DFT results

crystal & space group & case & method & result & experiment \\
\hline
GaCaN & No. 129 & +0.8% equibiaxial strain in (001) & DFT-PBEsol & volume 15.8 Å³/atom & unstrained GaCaN (P4/nmm): volume 16.05 Å³/atom (diffraction) \\
Sn2OF2 & C2/m & -1.5% uniaxial strain along [001] & rev-vdW-DF2 & energy relative to the unstrained cell 0.445 meV/atom; uniaxial stress, positive in tension -0.477 GPa & - \\
pre-perovskite PbTiO3 & I4/m & +3% biaxial strain in the (001) plane & DFT-PBEsol & computed band gap 2.50 eV & - \\
Cd7Pb & P4/mmm & - & MACE-MPA-0 (machine-learned potential) & formation energy 0.03 eV/atom & - \\